Computed values

| Compound | Space group | Case | expt. | Functional | Result |
|---|---|---|---|---|---|
| alpha-lithium nitride | - | - | a = 3.652, c = 3.87 Å (hexagonal alpha-Li3N, X-ray diffraction), density 1.27 g/cm³ | DFT-PBEsol | a-axis lattice constant 3.609 Å; c 3.849 Å; theoretical density 1.332 g/cm3; average nearest-neighbour interatomic distance 2.004 Å; shortest Li–X distance (X in the first shell) 1.925 Å; first-shell Li bond distance (max.) 2.084 Å |
| monoclinic FeNbO$_2$Se$_2$ | #10 | without spin polarization | - | rev-vdW-DF2 | a-axis lattice constant 5.246 Å; cell length b 3.082 Å; c 5.816 Å; theoretical density 6.005 g/cm3; average nearest-neighbour interatomic distance 2.129 Å |
| monoclinic Ga$_3$Al$_3$N$_4$P$_2$ | #8 | under biaxial strain of -1.2% in the (001) plane | - | DFT-PBEsol | a-axis lattice constant 12.13 Å; cell length b 3.323 Å; c 8.205 Å; theoretical density 4.257 g/cm3; average nearest-neighbour interatomic distance 1.987 Å; shortest Al–X distance (X in the first shell) 1.875 Å |
| monoclinic MnFe$_3$ | #12 | uniaxial [100] strain of -0.75% | - | DFT (LDA) | a-axis lattice constant 7.894 Å; cell length b 2.397 Å; c 4.160 Å; theoretical density 9.526 g/cm3; average nearest-neighbour interatomic distance 2.381 Å; shortest Fe–X distance (X in the first shell) 2.380 Å |